Calculated properties

compound	symmetry	system	theory	remark	result	experiment
WTe2	-	In substituting for W in a sheet, 8.33% In	LDA	-	total spin moment per cell 0.992 μB; maximum local spin moment 0.084 μB	-
TiO2(B)	C2/m	-	HSE03	-	calculated lowest direct bandgap 4.193 eV	TiO2 (anatase, I41/amd): smallest direct gap 3.5 eV
rhombohedral IrRu	R-3m, #166	(11-20) slab, 9.4-Å-thick slab	PBE	-	calculated band-gap energy 0.00 eV	-
orthorhombic ThGe2	Cmcm, #63	-	PBEsol	-	ΔEf -0.65 eV atom⁻¹	-
ordered GaTe0.5Se0.5	-	v_Ga⁰ center (next to 1 Ga and 3 Se) in a sheet, supercell size: 36 atoms, reference: pure elements	PBE	doubtful: it includes the strain energy of another functional's geometry	formation energy E_f 1.92 eV	-
orthorhombic Co2MoHfSi2	Pmn21, #31	-	r²SCAN	doubtful: the average over energy may be far from the value at the Fermi level itself, and can even change the other way	electronic DOS in a window of about ±0.4 eV centered on the Fermi energy 0.547 states/eV per atom	-
InGaSe2	-	neutral In-on-Ga antisite in a sheet, 48-atom cell	HSE03	doubtful	conduction band minimum below the vacuum level 3.44 eV	-
monoclinic ordered Cd0.75Hg0.25Te0.25S0.75	Cm, #8	-	Stillinger-Weber (force field)	-	incompressibility 57 GPa	-
monoclinic TiSc2SiO7	Cm, #8	-	MACE-MPA-0 (machine-learned potential)	-	ΔEf -3.39 eV atom⁻¹	-
BaPtSi3	I4mm	(100) surface, 8.8 Å film	MACE-MPA-0 (machine-learned potential)	-	surface formation energy 0.79 J m⁻²	-
rhombohedral BiTlTe2	R-3m, #166	(10-10) slab, 7.9-Å-thick slab	r²SCAN	-	ionization potential 4.56 eV	-
stannite SnCdCu2S4	I-42m, #121	v_Cd⁰ center, simulation box of 32 atoms	r²SCAN	doubtful: the moment doesn't fit the electron count, so bands are partly filled on this k-mesh	total spin moment per cell 0.888 μB; maximum local spin moment 0.056 μB	-
trigonal ordered In0.5Al0.5N	P3m1, #156	(11-20) slab, 8.3-Å-thick slab	LDA	-	ionization potential 5.47 eV	-
trigonal AlIn2P2As	P3m1, #156	(11-20) slab, 8.3-Å-thick slab	PET-OMat-S (machine-learned potential)	-	surface formation energy 0.53 J m⁻²	-
hexagonal CuLaGe	P63/mmc, #194	(11-20) slab, 4.3-Å-thick slab	PBE	-	conduction band minimum below the vacuum level 3.15 eV	-
face-centered cubic La	-	(001) slab, 10.2-Å-thick slab	PBEsol	-	work function Φ 2.80 eV	La (P63/mmc): work function 3.5 eV (photoelectric measurement)
triclinic GeSi2	P1, #1	-	HSE06@PBE	-	calculated largest energy gap near the Fermi level 1.081 eV; calculated energy gap between occupied and unoccupied states 1.081 eV	-
filled skutterudite Fe4LaP12	-	As_P center, on 1 of 24 sublattice sites	r²SCAN	doubtful	electronic DOS in a window of about ±0.4 eV centered on the Fermi energy 0.300 states/eV per atom	-
monoclinic ZnCdMg2TeSO2	Pm, #6	-	PBEsol	-	ΔEf -1.26 eV atom⁻¹	-
rock-salt ZrC	Fm-3m, #225	P_C center, on 1 of 16 sublattice sites	PBE	-	electronic DOS in a window of about ±0.4 eV centered on the Fermi energy 0.175 states/eV per atom	-
trigonal SnPb2Se3	P-3m1, #164	-	MACE-MPA-0 (machine-learned potential)	-	average volume per atom 29.4 A^3/atom	-
MgPb	Pmma	(100) surface, 10.7 Å film	PBEsol	-	average nearest-neighbor distance 3.142 Å; slab thickness between the outermost nuclei 7.862 Å; shortest interatomic distance d_min 3.123 Å	-
cubic ordered Si0.625Ge0.375	P-43m, #215	-	GFN1-xTB (tight binding)	-	average volume per atom 22.8 A^3/atom	-
BP	Imm2	neutral B vacancy, under -1.2% of biaxial strain in the (110) plane, 32-atom cell	HSEsol	-	calculated largest energy gap near the Fermi level 0.652 eV; calculated energy gap between occupied and unoccupied states 0.000 eV	undoped BP (F-43m): band gap 2.0 eV (298 K)